DFT results

GGA-PBEsol gives hexagonal zinc sulfide (started as wurtzite) a calculated smallest direct gap of 2.155 eV. Experiment gives it a band gap of 3.89 eV (2H). MACE-MPA-0 (machine-learned potential) gives Pd3NiGe4 (Pm, monoclinic) a bulk modulus of 115 GPa. MACE-MPA-0 (machine-learned potential) predicts that CdTe (P63/mmc) has a bulk modulus of 50 GPa. Experiment gives CdTe (F-43m) a bulk modulus of 42.4 GPa. GGA-PBEsol gives InPd3 (Pm-3m, cubic) a density of 11.52 g/cm³, a mean distance to the nearest neighbour of 2.807 Å, a lattice constant a of 3.970 Å and a shortest distance from Pd to another atom of 2.807 Å.